Crystal, Space group, Case, Functional, Remark, Result, expt.
tetragonal triuranium silicide, -, -, r²SCAN, -, V/N 19.1 Å^3/atom, volume = 19.77 Å³/atom (diffraction)
SnCu2Tl2S4, Ibam, r2SCAN-optimized structure, HSE, -, calculated minimum vertical gap between the valence and conduction bands 1.55 eV, -
B2 AuY, -, -, r²SCAN+rVV10, -, cell parameter a 3.568 Å, "a = 3.559 Å (CsCl type, 298 K)"
1T-zirconium diselenide, -, -, "r²SCAN+rVV10, harmonic", -, highest phonon frequency as q → 0 including the nonanalytic term 264 cm⁻¹, -
tetragonal diiron boride, I4/mcm, -, BEEF-vdW, -, cell parameter a 5.082 Å; c lattice constant 4.258 Å, "a = 5.11, c = 4.249 Å (CuAl2 type)"
lead sesquioxide, P21/c, r2SCAN-optimized structure, LC-ωPBE, -, calculated band-gap energy 6.57 eV, -
cubic BAs, F-43m, -, r²SCAN+D4, -, static dielectric constant κ 9.3, -
haydeeite (Cu3MgO6H6Cl2), -, -, r²SCAN+U+rVV10, -, spin magnetic moment μ_S on the copper atom 0.72 Bohr magnetons, -
ZnTa2O6, P42/mnm, -, PBE0, "of the electrons alone, at long wavelengths", index of refraction 2.15; optical birefringence 0.0767, -
indium, I4/mmm, -, RPBE, -, V/N 28.8 Å^3/atom, volume = 26.02 Å³/atom (diffraction)
Heusler InMnNi2, -, -, r²SCAN+rVV10, -, V/N 13.5 Å^3/atom, volume = 14.01 Å³/atom (diffraction)
Heusler AlTiCo2, -, -, BLYP, -, cell parameter a 5.892 Å, a = 5.847 Å (L2_1 (Heusler))
orthorhombic samarium chromite, -, -, HSE06+D3, 4f levels left out, calculated minimum vertical gap between the valence and conduction bands 4.51 eV, -
calcite-type iron borate, R-3c, structure from r2SCAN with a Hubbard U correction, r²SCANh, -, calculated band-gap energy 3.11 eV, -
tetragonal zircon bismuth vanadate, I41/amd, -, r²SCAN, -, bulk modulus B 124 GPa, BiVO4 (C2/c): bulk modulus = 150 GPa
Ni2VGa, Fm-3m, -, AM05, -, net magnetization 0.00 μB/atom, -